YScAlN3 (Imm2), +3.6% [001] uniaxial strain; r2SCAN; electron band mass: 0.35 mₑ
Ti3VB4 (Pm), (001) biaxial strain, ε = +3%; PBE; mean atomic volume: 10.7 Å³/atom
Pb2HfZrO6 (P4/mmm), at 4 GPa; PBE; unit cell dimension a: 4.137 Å; unit-cell edge length c: 8.276 Å; mass per unit volume: 9.146 g/cm³; mean nearest-neighbour (NN) spacing: 2.235 Å; shortest O–neighbor distance in the first coordination shell: 2.056 Å; maximum first-shell O–neighbour separation r_max: 2.082 Å
ordered Al1.5Ga0.5O3 (Cm); r2SCAN; calculated min. direct gap: 5.019 eV; vs experimental value: Al1.5Ga0.5O3 (alloy, R-3c): band gap 7.88 eV (film, XPS energy-loss onset)
CdSn4S2Te3 (I4mm); rSCAN; D(E) averaged from about 0.2 eV below to about 0.2 eV above EF: 0.151 states/eV per atom
gallium monoselenide (GaSe), free-standing 2D crystal, constrained to the GaTe lattice; PBE; CBM depth below vacuum: 4.60 eV
Ag3In3AuSb (Pmm2); PET-OMAD-S (machine-learned potential); lowest ω_opt(Γ) (< 0 if imaginary): -32.79 cm^-1
CdHgSSe (R3m), +2.4% uniaxial strain along [0001]; PBEsol (remark: without LO-TO splitting); highest optical phonon frequency at Γ: 249 cm^-1
Ca3Cd (Fm-3m); LDA; D(E) averaged from about 0.2 eV below to about 0.2 eV above EF: 0.729 states/eV per atom; average Fermi velocity: 2.785 10⁵ m/s
Sr2HfRuO6 (P4/mbm); r2SCAN; unit cell dimension a: 5.593 Å; unit-cell edge length c: 8.153 Å; mass per unit volume: 7.171 g/cm³; mean nearest-neighbour (NN) spacing: 2.126 Å; shortest Ru–neighbor distance in the first coordination shell: 1.979 Å; maximum first-shell Ru–neighbour separation r_max: 2.015 Å
Tl2MnGeTe4 (I-42m), (001) biaxial strain, ε = +2.4%; SevenNet-0 (machine-learned potential); strain energy per atom: 3.909 meV/atom; half-trace of the in-plane stress tensor (compression negative): 0.782 GPa
LiO8 (C2/m), (001) biaxial strain, ε = +2%; LDA; calculated VBM–CBM gap: 0.00 eV
Ge2SiN4 (Pm), +2% strain along [010], no Poisson relaxation; LDA; mean nearest-neighbour (NN) spacing: 1.783 Å; shortest Si–neighbor distance in the first coordination shell: 1.733 Å; maximum first-shell Si–neighbour separation r_max: 1.796 Å
GaAlN2 (P3m1); PBE; unit cell dimension a: 3.173 Å; unit-cell edge length c: 5.147 Å; mass per unit volume: 4.613 g/cm³; mean nearest-neighbour (NN) spacing: 1.923 Å
AgCu (P4/mmm), -3% [001] uniaxial strain; PBEsol; mean atomic volume: 14.0 Å³/atom
SrCaHfAlO6 (F-43m), (001) biaxial strain, ε = -4.5%; revTPSS; D(E) averaged from about 0.2 eV below to about 0.2 eV above EF: 0.410 states/eV per atom
Y4AgHg2Ga (R-3m); PBEsol; heat of formation: -0.54 eV atom⁻¹
Mo3VSe4Te4 (Cm), -0.5% [100] uniaxial strain; r2SCAN+rVV10; D(E) averaged from about 0.4 eV below to about 0.4 eV above EF: 0.429 states/eV per atom; strain energy per atom: 0.102 meV/atom; uniaxial stress σ (positive in tension): -0.194 GPa
LaRu2FeO6 (R3); PBEsol; heat of formation: -1.60 eV atom⁻¹
Al4TeSe2S (P3m1); PBE+D3(BJ) (remark: doubtful); average ε∞: 7.141
GeSi6C7 (R3m); SevenNet-0+D3(BJ) (machine-learned potential); Voigt–Reuss–Hill shear modulus: 120.7 GPa; E_VRH: 305.4 GPa; elastic stiffness c11: 393.0 GPa; elastic stiffness c12: 157.5 GPa; elastic stiffness c13: 103.6 GPa; elastic stiffness c33: 434.7 GPa
MgSnAs2 (Ima2); PBEsol; D(E) averaged from about 0.2 eV below to about 0.2 eV above EF: 0.432 states/eV per atom
cubic perovskite barium metatitanate; PBEsol; electron band mass: 0.56 mₑ; vs experimental value: BaTiO3 (P4mm): electron mass 6.5 m_e
Cs3NbO8 (I-42m); PBEsol; electron band mass: 1.70 mₑ